First-principles data

| Compound | Symmetry | System | lab value | Method | Remark | Result |
|---|---|---|---|---|---|---|
| CdIn2O4 | No. 141 | Cu-for-Cd substitution (CuCd), 1 in 4 | - | r2SCAN+D3(BJ) | - | substitutional energy 2.44 eV |
| CoNi2Zn | R-3m | (11-20) surface, 3.8 Å film | - | GGA-PBEsol | - | surface energy per unit area 2.28 J/m² |
| Ti6WAl5(010) slab | No. 65 | 18.5 Å film | - | r2SCAN meta-GGA | - | density of states within about 0.2 eV of the Fermi energy 0.932 states/eV per atom |
| IrNi5 | No. 8 | - | - | r2SCAN meta-GGA | - | density of states within about 0.2 eV of the Fermi energy 1.372 states/eV per atom; spin polarisation near the Fermi level -65.98 %; polycrystalline shear modulus in the Voigt-Reuss-Hill approximation 88.99 GPa; E_VRH 236.9 GPa; largest single-site spin moment (m_max) 0.872 μB; Poisson's ratio ν_H in the Hill approximation 0.331 |
| ScV2B6(10-10) slab | No. 191 | 18.1 Å film | - | r2SCAN meta-GGA | - | density of states within about 0.2 eV of the Fermi energy 0.273 states/eV per atom |
| ordered Sn0.0625Ge0.5625Si0.375 | No. 160 | neutral vacancy on the Ge sublattice (VGe) (site 7 of 9), 48-atom cell, from the pure elements | - | r2SCAN meta-GGA | doubtful | formation energy E_f 2.83 eV |
| GaAl2P2Sb(100) slab | No. 119 | 8.0 Å film | - | HSE06 hybrid DFT | - | computed E_g (direct) 1.568 eV |
| UReB4 | No. 65 | Nb-for-U substitution (NbU), 1 in 4 | - | r2SCAN meta-GGA | - | substitutional energy 1.45 eV |
| In5AlNP5 | No. 1 | O-for-N substitution (ON), 1 in 4 | - | N12 | doubtful: it includes the strain energy of another functional's geometry | substitutional energy -2.74 eV |
| Zr3VS8 | R-3m | sheet, 2 layers | - | PBEsol+SOC | - | net magnetization 0.08 Bohr magnetons per atom |
| PdWP2 | P63/mmc | (11-20) surface, 8.5 Å film | - | GGA-PBEsol | - | computed bandgap 0.00 eV |
| CeFe2P2 | I4/mmm | - | - | GGA-PBEsol | - | density of states within about 0.2 eV of the Fermi energy 0.904 states/eV per atom |
| La6AlTe2 | P-62m | (10-10) surface, 7.5 Å film | - | GGA-PBEsol | - | surface energy per unit area 0.83 J/m² |
| NbCo3 | No. 59 | - | NbCo3 (phase not stated): formation enthalpy = -14.1 kcal/mol (298 K) | r2SCAN meta-GGA | doubtful: it includes the strain energy of another functional's geometry | formation enthalpy 0.00 eV per atom |
| Mg2Pd3Sn(11-20) slab | No. 164 | 11.3 Å film | - | r2SCAN meta-GGA | - | surface energy per unit area 1.06 J/m² |
| Hf3ZrTaS6Se4 | No. 8 | - | - | MACE-MPA-0 (machine-learned potential) | doubtful: it includes the strain energy of another functional's geometry | formation enthalpy -1.36 eV per atom |
| ZrIr2Pd | P4/mmm | neutral Ir-on-Zr antisite, 32-atom cell | - | r2SCAN meta-GGA | - | density of states within about 0.4 eV of the Fermi energy 0.840 states/eV per atom |
| MgBeCd2Te4 | No. 8 | - | - | r2SCAN meta-GGA | - | unit-cell parameter a 14.79 Å; unit-cell parameter b 4.430 Å; c-axis length 7.785 Å |
| Sr3Ag2 | No. 148 | Ba-for-Sr substitution (BaSr) (14-fold site), 11.1% Ba | - | DFT-LDA | - | density of states within about 0.4 eV of the Fermi energy 0.784 states/eV per atom |
| CuAl2Se4 | No. 111 | P-for-Se substitution (PSe), 1 in 16 | - | PET-OMat-S (machine-learned potential) | - | substitutional energy 1.20 eV |
| NiCu5Al2 | No. 123 | neutral antisite Ni on the Cu sublattice (NiCu) (next to 4 Al, 6 Cu and 2 Ni), 32-atom cell | - | MS0 | - | density of states within about 0.4 eV of the Fermi energy 0.388 states/eV per atom |
| B2 CoSi | - | Cd-for-Co substitution (CdCo), 1 in 16 | - | r2SCAN+rVV10 | - | density of states within about 0.4 eV of the Fermi energy 0.505 states/eV per atom; spin polarisation near the Fermi level -55.89 %; total spin moment per cell 12.05 μB; largest single-site spin moment (m_max) 0.940 μB |
| Mg3Cd3S4Te2 | No. 6 | neutral vacancy on the S sublattice (VS) (next to 3 Cd and 1 Mg), 24-atom cell | - | r2SCAN meta-GGA | - | computed maximum gap around the Fermi energy 0.989 eV; computed energy gap between occupied and unoccupied states 0.989 eV |
| Tl2RuCl2Br4(110) slab | No. 12 | 17.0 Å film | - | GGA-PBEsol | - | surface energy per unit area 0.07 J/m² |
| Cs2RbMnO4 | Imm2 | (100) surface, 6.3 Å film | - | GGA-PBEsol | - | largest single-site spin moment (m_max) 1.425 μB |
| Ti3Cu2O | No. 213 | Ni-for-Cu substitution (NiCu), 1 in 8 | - | DFT-LDA | doubtful: it includes the strain energy of another functional's geometry | substitutional energy -0.40 eV |
| In6GaPAs6 | No. 44 | Mg-for-In substitution (MgIn) (site 4 of 6), 1 in 12 | - | HSE06 hybrid DFT | doubtful | total spin moment per cell 0.000 μB; largest single-site spin moment (m_max) 0.000 μB |
| MoB | No. 11 | - | MoB (I41/amd): volume = 10.23 Å³/atom (diffraction) | r2SCAN meta-GGA | - | V/N 10.3 Å³/atom |
| Zr2TaGe2(100) slab | No. 127 | 3.5 Å film | - | HSE06 hybrid DFT | doubtful: it includes the strain energy of another functional's geometry | surface energy per unit area 2.55 J/m² |
| MnNiZn6 | No. 123 | neutral vacancy on the Zn sublattice (VZn) (site 2 of 2), 32-atom cell | - | DFT-LDA | - | density of states within about 0.4 eV of the Fermi energy 0.447 states/eV per atom; spin polarisation near the Fermi level -15.51 %; total spin moment per cell 11.59 μB; largest single-site spin moment (m_max) 2.992 μB |
| MgYHgTl | No. 216 | - | - | GGA-PBEsol | - | unit-cell parameter a 7.196 Å; D_calc 9.238 g/cc; ⟨d_NN⟩ 3.116 Å; minimum interatomic distance 3.116 Å |
| Ba2AuSi | No. 160 | - | - | PET-MAD-S 1.6 (machine-learned potential) | - | formation enthalpy -0.61 eV per atom |